Simulation summary

At the DFT-PBE level, monoclinic Ta2Nb4CN2 [C2] (+0.5% uniaxial deformation along [001]) shows an atomic volume of 13.7 Å³ per atom. According to CHGNet 0.3.0 (machine-learned potential), antiperovskite Gd3AlC ((001) plane strained biaxially by +1%) has an atomic volume of 24.5 Å³ per atom. According to DFT (LDA), tetragonal TiNi [P4/nmm] has an atomic volume of 12.7 Å³ per atom. Measurements on TiNi (P21/m) find a volume of 13.73 Å³/atom (diffraction). At the rigid-ion Morse (force field) level, tetragonal BaTiO3 [P4mm] (pressurized to 8 GPa) (remark: doubtful) shows an atomic volume of 12.3 Å³ per atom. In experiments on BaTiO3 (P4mm) at ambient pressure, the volume is 12.86 Å³/atom (diffraction). At the DFT-PBE level, TlCl [F-43m] shows an atomic volume of 46.6 Å³ per atom. Measurements on TlCl (Pm-3m) find a volume of 29.68 Å³/atom (diffraction). At the PET-MAD-S 1.6+D3(BJ) (machine-learned potential) level, monoclinic ZrPtS4 [P2/m] shows an atomic volume of 20.7 Å³ per atom. According to PBE+rVV10L, orthorhombic Ni2GeSi [Pmc2_1] ((001) plane strained biaxially by +1.5%) has an atomic volume of 13.1 Å³ per atom. According to DFT-PBEsol, orthorhombic SrFePt [Imma] (-2.4% uniaxial deformation along [100]) has an atomic volume of 18.4 Å³ per atom. According to DFT-PBE, PbGaGeH [P3m1] has an atomic volume of 19.6 Å³ per atom. At the DFT-PBEsol level, cubic perovskite SrTiO3 shows an atomic volume of 11.8 Å³ per atom. Measurements on it find a volume of 11.85 Å³/atom (diffraction). At the PET-OMAD-S (machine-learned potential) level, rhombohedral LaNaO2 [R-3m] shows an atomic volume of 19.8 Å³ per atom. According to DFT-PBE, trigonal WMoNi3Al7 [P312] has an atomic volume of 14.1 Å³ per atom.